Computed values

Within r2SCAN+rVV10, AgCoP (space group F-43m) is found to have a magnetization M of 0.5 μB/atom. SnCd4Se2Te3 (space group R3m) was studied in AM05, where its electronic DOS in a window of about ±0.2 eV centered on the Fermi energy equals 0.137 states/eV per atom. Mg3BiClI2 (space group Pm) was studied in r²SCAN, where its theoretical direct gap Eg,dir equals 1.085 eV. Al4TiO8 (space group C2/m) was studied in LDA (remark: doubtful: it includes the strain energy of another functional's geometry), where its E_form equals -3.3 eV/atom. Within HSE, Ir2CuSn (space group Fm-3m) is found to have an atomic volume of 15 Å³ per atom. Within rigid-ion Morse (force field), MgGeO3 ilmenite is found to have an atomic volume of 10 Å³ per atom. In the lab, it shows a volume of 9.67 Å³/atom (diffraction). Ca2Cu2Ge2C (space group C2/m) was studied in PET-OMat-S (machine-learned potential), where its bulk elastic modulus equals 66 GPa. Within r2SCAN50, Be2Zn3S2Se3 (space group R3m) is found to have a theoretical energy band gap of 5.7 eV. LiScAlBiO6 (space group R3) (uniaxial strain ε = -3% along [1-100]) was studied in AM05, where its atomic volume equals 11 Å³ per atom. Within GGA-PBEsol, MgAl2Se4 (space group I-42m) is found to have an average electron effective mass of 0.18 m_0. Within PET-MAD-S 1.6 (machine-learned potential), vacancy-ordered double perovskite Rb2SnBr6 ((001) in-plane biaxial strain of +2.25%) is found to have an atomic volume of 35 Å³ per atom. Ta2Nb3V (space group R-3m) was studied in mBEEF, where its E_form equals 0.1 eV/atom.